Simulation summary

AM05 run on ordered Ga0.5Al0.5Sb (space group Cm, no. 8), +2% biaxial strain in the (001) plane finished: cell volume per atom = 23.4 Å³ per atom
DFT-PBEsol run on ZnFeGa4O8 (space group F-43m), at 9 GPa finished: cell volume per atom = 10.0 Å³ per atom
optB88-vdW run on ordered PtGe0.125Si0.875 (space group Cm, no. 8), +1% biaxial strain in the (010) plane finished: D(E) averaged from about 0.4 eV below to about 0.4 eV above EF = 0.271 states/eV per atom, elastic strain energy = 2.073 meV atom⁻¹, mean in-plane stress (negative in compression) = 1.958 GPa
PET-OMat-S (machine-learned potential) run on Cd2SSe (space group I212121), -1% biaxial strain in the (001) plane finished: cell volume per atom = 27.8 Å³ per atom
GW (G₀W₀@PBEsol) run on orthorhombic GeSe finished: computed VBM–CBM gap = 0.86 eV [experiment: band gap 1.0 eV (single crystal, optical absorption)]
DFT-PBE run on Co2Ni2GeSi (space group P-6m2) finished: computed VBM–CBM gap = 0.00 eV
PBE+D3(BJ) run on LiNbNCl (space group P-6m2, no. 187), +1.6% biaxial strain in the (0001) plane finished: cell volume per atom = 13.0 Å³ per atom
MACE-MPA-0 (machine-learned potential) run on NbAlN2 (space group P-3m1, no. 164) (remark: without LO-TO splitting) finished: highest-frequency Γ mode without LO–TO splitting = 652 cm^-1
DFT-r2SCAN run on PdNi2 (space group P-3m1, no. 164) (remark: doubtful: it includes the strain energy of another functional's geometry) finished: ΔEf = 0.08 eV/atom
SCAN run on CoPt (space group Pm-3m) finished: D(E) averaged from about 0.2 eV below to about 0.2 eV above EF = 0.668 states/eV per atom, near-EF spin polarization = -74.83 %, largest atomic spin magnetic moment = 2.194 μ_B [experiment: CoPt (CuAuI type, P4/mmm): ordered moment 1.6 μB (for Co, ordered)]
AM05 run on cubic CsGeBr3 finished: electron effective mass m* = 0.10 m_e
DFT-PBE run on ordered In0.75Ga0.25Te (space group I422, no. 97), +1.5% biaxial strain in the (001) plane finished: computed minimum vertical band gap = 0.179 eV
PBE+U run on Ca2NiSi2O7 (space group P-421m, no. 113) finished: ΔEf = -2.93 eV/atom
DFT-PBEsol run on NiZnGe2 (space group P-3m1, no. 164), on the lattice of NiZnSn2 finished: density of states at the Fermi level = 0.474 states/eV per atom, mean carrier speed at the Fermi energy = 6.647 10⁵ m/s
rev-vdW-DF2 run on Ge2In2Te5 (space group P-3m1, no. 164) finished: computed VBM–CBM gap = 0.00 eV
DFT-PBEsol run on CsBa (space group C2/m, no. 12) finished: a-axis lattice constant = 9.433 angstrom, unit-cell edge length b = 28.37 angstrom, length of lattice vector c = 4.581 angstrom, density = 2.929 g/cc, mean NN distance = 4.480 angstrom, β (conventional cell) = 90.02 deg
DFT-PBEsol run on ZrS2, 2D form, +4.8% uniaxial strain in its plane, at right angles to a shortest lattice vector finished: lowest zone-center optical phonon frequency (negative if imaginary) = 139.5 cm^-1
DFT-PBE run on HfTa3C4 (space group Pm-3m, no. 221) finished: cell volume per atom = 11.5 Å³ per atom
HSE06@PBE run on ordered AlSe0.5S0.5, 2D form, -1% biaxial strain in its plane (remark: doubtful) finished: CBM depth below vacuum = 3.66 eV
DFT-PBEsol run on InAlO3 (space group R32, no. 155), +0.75% uniaxial strain along [1-100] finished: a-axis lattice constant = 5.218 angstrom, length of lattice vector c = 13.59 angstrom, density = 5.936 g/cc, mean NN distance = 1.971 angstrom, shortest bond length from O to its first coordination sphere = 1.920 angstrom, maximum distance from O to its first-shell neighbors = 2.084 angstrom
DFT-PBEsol run on Ag3Au (space group P4/mmm) finished: computed VBM–CBM gap = 0.00 eV
MACE-MPA-0 (machine-learned potential) run on Fe2W Laves phase, +2.4% shear strain between [0001] and [1-100] finished: elastic strain energy = 2.136 meV atom⁻¹, τ = 2.335 GPa
MS2 run on orthorhombic Cu2GeSe3 (space group Imm2), -0.5% biaxial strain in the (001) plane finished: computed VBM–CBM gap = 0.00 eV [experiment: unstrained Cu2GeSe3 (Imm2): band gap 0.78 eV (direct)]
DFT-r2SCAN run on GePbCSn (space group P3m1, no. 156), +3% biaxial strain in the (0001) plane finished: D(E) averaged from about 0.2 eV below to about 0.2 eV above EF = 0.182 states/eV per atom